First-principles data

- tetragonal Al5 Mo1 Nb1 Ti1 [P4/mmm]: r2SCAN mean atomic volume 15.8 Å³/atom
- tetragonal Hf2 In1 Zn1 [P4/mmm]: PBEsol mean atomic volume 19.0 Å³/atom
- tetragonal AlNbO₄ (aluminum orthoniobate) [I4̄m2], -2% biaxial strain in the (001) plane: r2SCAN mean atomic volume 11.2 Å³/atom
- cubic Ga1 N1 Ti3 [Pm3̄m]: vdW-DF3-opt1 mean atomic volume 13.5 Å³/atom
- tetragonal La1 O1 S1 [I4/mmm]: PBEsol mean atomic volume 19.9 Å³/atom [expt.: La1 O1 S1 (Cmce): volume 19.43 Å³/atom (diffraction)]
- Pd7In [I4/mmm], +1% uniaxial strain along [100]: GFN1-xTB (tight binding) mean atomic volume 15.9 Å³/atom
- orthorhombic K1 Na1 O1 [Cmce]: HSE06 mean atomic volume 19.8 Å³/atom
- tetragonal Cu1 Pt2 W1 [P4/mmm], -1.5% biaxial strain in the (100) plane: EAM (force field) mean atomic volume 14.5 Å³/atom
- tetragonal B1 Hf1 In1 Ti2 [P4/mmm]: HSE06 mean atomic volume 17.1 Å³/atom
- tetragonal In2 Mo1 Ti3 [P4/mmm]: PBEsol mean atomic volume 17.5 Å³/atom
- cubic ZrS₂ (zirconium disulphide) [Fd3̄m]: PBEsol mean atomic volume 22.7 Å³/atom
- Sc3InO6 [P-3m1]: HSE06 mean atomic volume 12.5 Å³/atom
- tetragonal As1 Ba1 Fe2 P1 [I4mm], +0.75% uniaxial strain along [100]: r2SCAN mean atomic volume 18.6 Å³/atom
- tetragonal Cu1 Fe1 Pd2 [P4/mmm], -1.5% uniaxial strain along [001]: r2SCAN mean atomic volume 13.5 Å³/atom
- orthorhombic PSF₃ (trifluorophosphine sulfide) [Pmn2₁], at 1.5 GPa: r2SCAN+D4 mean atomic volume 16.3 Å³/atom
- BaPbSe2 [P4/mmm]: rSCAN mean atomic volume 33.1 Å³/atom
- CsCl-type CoGa: optB88-vdW mean atomic volume 12.1 Å³/atom [expt.: volume 11.98 Å³/atom (diffraction)]
- orthorhombic Ca1 Cs1 F1 I3 Rb1 [Imm2]: LDA mean atomic volume 36.1 Å³/atom
- rhombohedral Cl6 K2 Rb1 Sc1 [R3̄]: LDA mean atomic volume 29.2 Å³/atom
- tetragonal Ag1 Pt1 W1 [P4/nmm], +1.2% biaxial strain in the (001) plane: r2SCAN+D3(BJ)-ATM+SOC mean atomic volume 16.0 Å³/atom
- cubic Mn3 Ru1 [Pm3̄m]: GAM (remark: doubtful: a missing or small moment may come from starting with too little spin, or none) mean atomic volume 11.5 Å³/atom
- cubic F6 In1 La1 [Fm3̄m], +2% biaxial strain in the (001) plane: WC mean atomic volume 22.0 Å³/atom
- triclinic Ac1 Ag2 B1 S1 Se3 [P1]: r2SCAN mean atomic volume 22.3 Å³/atom
- cubic Cu1 Pd1 Sn1 Zr1 [F4̄3m]: PET-MAD-S 1.6 (machine-learned potential) mean atomic volume 17.2 Å³/atom